Crystal & Space group & Case & lab value & Theory & Remark & Cell volume per atom [Å3/atom] \\
\hline
nickel(II) titanate & R32, rhombohedral & (0001)-plane biaxial strain: -4.5% & unstrained NiTiO3 (R-3): volume = 10.08 Å³/atom (diffraction) & r²SCAN & not the ground state & 9.5 \\
Cd2Hg2STe3 & P3m1 & -0.5% biaxial strain in the (0001) plane & - & r²SCAN+D4+SOC & - & 32.1 \\
delafossite copper indium oxide & R3̄m, rhombohedral & - & volume = 13.60 Å³/atom (diffraction) & GGA-PBEsol & - & 13.7 \\
TaVAl₆ & Cmmm, orthorhombic & (010)-plane biaxial strain: +2% & - & PET-OMat-S (machine-learned potential) & - & 15.9 \\
Mg4Pt2Ag & R-3m & -2.4% biaxial strain in the (0001) plane & - & GGA-PBEsol & - & 17.4 \\
CsTlCu₂I₄ & I222, orthorhombic & - & - & HSE & - & 45.1 \\
YCu2O4 & I41/a & -1.5% biaxial strain in the (001) plane & - & SevenNet-0 (machine-learned potential) & - & 11.0 \\
manganese(II) sulfide & I4̄m2, tetragonal & - & MnS (F-43m): volume = 21.95 Å³/atom (diffraction) & PET-OMat-S (machine-learned potential) & doubtful & 22.6 \\
CuAgAs₂O₄ & P1, triclinic & - & - & GGA-PBEsol & - & 15.4 \\
C₃₆H₃₀O₆ & P1̄, triclinic & - & - & rVV10 & doubtful: the cell isn't fully relaxed & 9.2 \\
BaAl₂Ga₂O₇ & P6₃/m, hexagonal & - & - & PET-OMAD-S (machine-learned potential) & - & 12.3 \\
Ru₆Cd₅P & Immm, orthorhombic & - & - & GGA-PBEsol & - & 15.6 \\
Cu8Ge & I4/mmm & +1% biaxial strain in the (001) plane & - & r²SCAN & - & 11.9 \\
Sr2FeTaO6 & P4/mmm & - & Sr2FeTaO6 (P21/c): volume = 12.57 Å³/atom (diffraction) & PET-OMat-S (machine-learned potential) & - & 13.0 \\
Cu₂B₂S₃Se & Pc, monoclinic & ε_[100] = +3%, uniaxial & - & r²SCAN & - & 14.9 \\
Pb₆SSe₄Te & P3m1, trigonal & (0001)-plane biaxial strain: -1.2% & - & N12 & - & 29.0 \\